We ran phonons alone in r²SCAN, at 300 K on Sc2N [Fd-3m] (spin-orbit: if heavy) and found that its electron-phonon resistivity ρ_e-ph at room temperature is 41.59 micro-ohm cm and its r2SCAN electron mean free path at room temperature, including any spin-orbit correction is 4.1 nm.

When AgAlTe2 [#122] is calculated with an optimally tuned hybrid (PBE-based), the tuned percentage of short-range HF exchange is 34.8 % and the spread Ω of the Wannier function used in the optimal tuning is 3.07 Å².

We ran r2SCAN on a (100) slab of MnRhSb6 [#12] and found that its specific surface energy is 0.7 J/m².

We ran strained cells' levels (r²SCAN, without spin-orbit coupling) on Na2PdO2 [#71] and found that its hole deformation potential is 1.6 eV.

We ran r2SCAN on Hf5Bi4 [#87] and found that its K_0 is 58 GPa.

When Cs2PtS2 [#71] is calculated with Boltzmann equation in r²SCAN+rVV10, the off-diagonal share of the lattice thermal conductivity at room temperature from r2SCAN Boltzmann transport is 1.38 %, the max/min LTC anisotropy at room temperature (DFT-r2SCAN + BTE) is 4.98, the smallest eigenvalue of the κ_L tensor at room temperature (r2SCAN-BTE) is 2.01 W/m-K, the mean fractional phonon linewidth at room temperature from r²SCAN Boltzmann transport calculations is 1.71 % and the lattice thermal conductivity (κ_xx + κ_yy + κ_zz)/3 at room temperature (r2SCAN, BTE) is 4.76 W/m-K.

We ran HSE06 on ζ-Nb2O5 and found that its formation enthalpy is -2.7 eV atom⁻¹. Experimentally, Nb2O5 (phase not stated) has a formation enthalpy of -1901 kJ/mol, or -2.815 eV/atom (298 K).

When the (110) surface of DyCu4Zn2 [I4/mmm] is calculated with r2SCAN, the specific surface energy is 1.4 J/m².

We ran r2SCAN on Sc5NbRu6 [#71] and found that its charge-current spin polarization P_j (majority spin positive) is 0.00 %, its minimum directional plasma frequency is 5.40 eV, its maximum plasma frequency over all directions is 6.26 eV, its ρλ figure of merit is 9.7 10⁻¹⁶ Ω m², its ρλ along the best axis is 8.6 10⁻¹⁶ Ω m² and its highest ρλ among the transport axes is 10.7 10⁻¹⁶ Ω m².

We ran r2SCAN on Pa2Os6B [Fm-3m] and found that its formation enthalpy is -0.4 eV atom⁻¹.

When Ruddlesden–Popper Ba3Zr2O7 is calculated with r2SCAN, the mass per unit volume is 6.08 g/cm³, the energy above the convex hull of competing phases is -1 meV atom⁻¹ and the crystal binding energy relative to isolated atoms is 6.59 eV atom⁻¹.

When Mg4Te3S [Pmm2] is calculated with r²SCAN+rVV10, the K_0 is 43 GPa.

When Ba2CaSn2N2 [#11] is calculated with phonons alone in r²SCAN, at 300 K, the mean free path of conduction electrons at room temperature with the r2SCAN meta-GGA is 10.7 nm.

We ran r2SCAN on Ca4GdSe5 [#87] and found that its mass per unit volume is 4.61 g/cm³, its energy above the convex hull of competing phases is 26 meV atom⁻¹, its crystal binding energy relative to isolated atoms is 4.74 eV atom⁻¹ and its DOS(E_F) is 0.24 per eV per atom.

When Cs2Li2TiO4 [P-1] is calculated with HSE06, the computed band gap is 5.6 eV.

When Mg3MoO6 [R3] is calculated with r²SCANh, of the electrons alone, at long wavelengths, the Δn is 0.026 and the index of refraction is 2.003.

We ran Meep, on r²SCAN with the gap of HSE06 on La2Si3O9 [#176] and found that its efficiency of one zone of a flat lens at a wavelength of 365 nm is 30.3 %.

We ran PBEsol, with HSE06's band energies on BaZrN2 [#129] and found that its momentum relaxation time τ_m for holes is 15 fs, its c-axis hole mobility (tetragonal, trigonal or hexagonal crystal) is 11 cm²/(V s), its hole mobility along the highest-mobility axis (full matrix elements) is 52 cm²/(V s), its absolute value of the Seebeck coefficient S at p = 10¹⁸ cm⁻³ (p-type, same model) is 440 uV/K, its density of states effective mass m*_d of holes from HSE06 bands is 0.91 m_0 and its in-plane (basal) mobility of electrons in a uniaxial crystal is 140 cm²/(V s).

We ran r2SCAN on brannerite-type MgV2O6 (remark: without LO-TO splitting) and found that its highest phonon wavenumber at q = 0 (without LO–TO splitting) is 962 cm-1. In the lab, it shows a highest zone-centre phonon of 922 cm⁻¹ (monoclinic brannerite-type, powder, 300 K, Raman).

We ran HSE06, on the structure from r²SCAN on LiLa2RuO6 [P21/c] and found that its optical dielectric constant is 5.05.

When AgVOF4 [#14] is calculated with HSE06+D3, the volume per atom is 13 Å3/atom.

When a (100) slab of Ca2LaFe2GaO8 [#6] is calculated with r2SCAN (remark: may be polar), the specific surface energy is 1.3 J/m².

When InAl2P3 [Cc] (gap: HSE06, wavelength: 193, period: 100, width: 30, height: 150) is calculated with an index that was given by hand (remark: with an index that was given by hand), the polarization extinction ratio (PER) of the wire grid at 193 nm is 19.2 dB, the wire-grid polarizer transmittance at 193 nm is 38 %, the optical constant n of the film at a wavelength of 193 nm is 1.38 and the thin-film extinction coefficient (k) at λ = 193 nm is 2.90.

When Mn2VO5 [#62] (gap: HSE06, wavelength: 193, period: 100, width: 30, height: 150) is calculated with r²SCAN with the gap of HSE06, with independent particles, the optical constant n of the film at a wavelength of 193 nm is 2.21 and the thin-film extinction coefficient (k) at λ = 193 nm is 1.04.

When Sr3As4 [Fdd2] is calculated with r²SCAN+rVV10, the formation enthalpy is -1.2 eV atom⁻¹.

When PbSiO3 [#148] is calculated with HSE06+D3, the total magnetic moment per atom is 0.0 Bohr magnetons per atom.

We ran r2SCAN on ReSi [P213] and found that its modulus of rigidity is 99 GPa and its modulus of elasticity is 265 GPa.

When ZnAlAsS [#160] is calculated with HSEsol, the formation enthalpy is -0.8 eV atom⁻¹.

We ran PBEsol on Hf2ZnN [#194] and found that its ρ_el-ph (T = 300 K, lowest-resistivity direction) is 32.01 micro-ohm cm, its maximum-to-minimum directional resistivity ratio is 1.98, its phonon-limited electrical resistivity at 77 K from the Ziman formula is 7.76 micro-ohm cm, its temperature coefficient of the phonon-limited resistivity at room temperature is 0.358 % per K, its τ_Drude(300 K) is 8.3 fs and its unscreened plasma energy ħω_p calculated with the PBEsol functional is 3.92 eV.

When a (10-12) slab of BaCa2P2 [#164] is calculated with r2SCAN, the specific surface energy is 0.6 J/m².

When Pr2CuFeO6 [#14] is calculated with Boltzmann equation in r²SCAN+U (remark: without scattering by spins), the maximum-to-minimum directional phonon thermal conductivity ratio at room temperature from r²SCAN+U is 1.32, the lattice thermal conductivity along the least conductive direction at room temperature (r2SCAN+U) is 4.41 W/m-K and the r2SCAN+U BTE lattice thermal conductivity κ_lat at room temperature, averaged over x, y and z is 5.17 W/m-K.

We ran strained cells' stresses (r²SCAN) on BaSe2S [P21] (temperature: 900, bands: hse06, carriers: electrons, doping: 19) and found that its longitudinal modulus used as AMSET input is 65 GPa.